Within r2SCAN, La2InGaO6 [P21/c] is found to have an average volume per atom of 13 Å^3/atom.

Rb4UPu3Te8 [R-3m] was studied in r2SCAN+rVV10, where its average volume per atom equals 39 Å^3/atom.

Within r2SCAN, Mg2IrGa [P63/mmc] is found to have an average volume per atom of 17 Å^3/atom.

Sr2CaNi7B2 [R-3m] was studied in r2SCAN, where its average volume per atom equals 14 Å^3/atom.

Ti2Nb2Ir [I4/mmm] was studied in r2SCAN, where its average volume per atom equals 16 Å^3/atom.

Within r2SCAN+rVV10, Rb2TlMg2Br7 [I4/mmm] is found to have an average volume per atom of 31 Å^3/atom.

Experimentally, Hg3Te2IBr (C2) has a volume of 33.27 Å³/atom (diffraction). Hg3Te2IBr [C2/m] was studied in r2SCAN+rVV10, where its average volume per atom equals 33 Å^3/atom.

CaLa2Au3 [P4/mmm] was studied in r2SCAN, where its average volume per atom equals 26 Å^3/atom.